Calculated properties

DFT (PBEsol) predicts that ZnLiGe (P4/nmm) has a ΔH_f of -0.2 eV per atom.
DFT (r2SCAN) predicts that Ba3NaS3Br (R3m) has a ΔH_f of -2.2 eV per atom.
r2SCAN+rVV10 gives TeO2 (C2/c) (no spin) a ΔH_f of -1.1 eV per atom. When TeO2 (P43212) is measured, the formation enthalpy is -322.7 kJ/mol, or -1.115 eV/atom (298.15 K).
r2SCAN+rVV10 predicts that HfSc2Se4 (C2/m) has a ΔH_f of -1.7 eV per atom.
DFT (r2SCAN) predicts that MoVH3 (P4/nmm) has a ΔH_f of -0.1 eV per atom.
rev-vdW-DF2 gives Se2S (P3m1) a ΔH_f of 0.2 eV per atom.
r2SCAN+rVV10 gives La5As2O10N3 (C2/m) a ΔH_f of -2.7 eV per atom.
r2SCAN+rVV10 predicts that Bi4In4Cs3 (I4/mmm) has a ΔH_f of -0.4 eV per atom.
DFT (r2SCAN) gives RbPbCO3F (P-6m2) a ΔH_f of -1.9 eV per atom.
rev-vdW-DF2 gives HfLi2F6 (P-31m) a ΔH_f of -3.6 eV per atom.
DFT (r2SCAN) gives GaSb2O6 (P42/mnm) a ΔH_f of -1.6 eV per atom.
hybrid DFT (HSE06) gives BiNbO4 (Cmc21) a ΔH_f of -2.1 eV per atom.
DFT (r2SCAN) predicts that Sn2Rh2Ti2Mg (I-42d) has a ΔH_f of -0.6 eV per atom.
DFT (r2SCAN) gives LaLi3O3 (P21/m) a ΔH_f of -2.5 eV per atom.
r2SCAN+rVV10 predicts that MgCN2 (I-42d) has a ΔH_f of -0.3 eV per atom. Experimentally, MgCN2 (R-3m) has a formation enthalpy of -61 kcal/mol (298 K).
r2SCAN+rVV10 predicts that In3AsSe3 (P63mc) has a ΔH_f of -0.6 eV per atom.
DFT (r2SCAN) predicts that Rb2W4O13 (P1) has a ΔH_f of -2.4 eV per atom.
DFT (r2SCAN) predicts that Ti3O4 (I4/mmm) has a ΔH_f of -3.0 eV per atom.
DFT (r2SCAN) predicts that La2RbF7 (P63/mmc) has a ΔH_f of -4.1 eV per atom.
r2SCAN+rVV10 predicts that CuAg7I5Br3 (R3m) has a ΔH_f of -0.3 eV per atom.
DFT (r2SCAN) predicts that Mg2Na2Br3Cl3 (R3) has a ΔH_f of -1.9 eV per atom.
hybrid DFT (HSE06) predicts that CsGeF3 (R3m) has a ΔH_f of -2.5 eV per atom.
r2SCAN+rVV10 gives AlBr3 (P21/c) a ΔH_f of -1.2 eV per atom. When it is measured, the formation enthalpy is -527.2 kJ/mol, or -1.366 eV/atom (298.15 K, evaluated thermochemical table).
r2SCAN+rVV10 gives MgCu2Te2 (P-3m1) a ΔH_f of -0.3 eV per atom.
r2SCAN+rVV10 predicts that UTeO5 (Imma) has a ΔH_f of -2.2 eV per atom. When UTeO5 (schmitterite) is measured, the formation enthalpy is -1603.1 kJ/mol (single crystal, 298.15 K, selected mean of two calorimetric values, solution calorimetry).
hybrid DFT (HSE06) predicts that TlSbS2 (Cm) has a ΔH_f of -0.3 eV per atom.
r2SCAN+D4 predicts that Bi2OS2 (C2/m) has a ΔH_f of -0.7 eV per atom.
r2SCAN+rVV10 gives BiSrI (I4/mmm) a ΔH_f of -1.4 eV per atom.
BEEF-vdW predicts that ZnAuCa (Pnma) has a ΔH_f of -0.6 eV per atom.
rev-vdW-DF2 predicts that Ge2TeSe (R3m) has a ΔH_f of -0.2 eV per atom.
DFT (r2SCAN) predicts that Li2GeSiO5 (Cm) has a ΔH_f of -2.3 eV per atom.
r2SCAN+rVV10 gives PdIBr (I41) a ΔH_f of -0.2 eV per atom.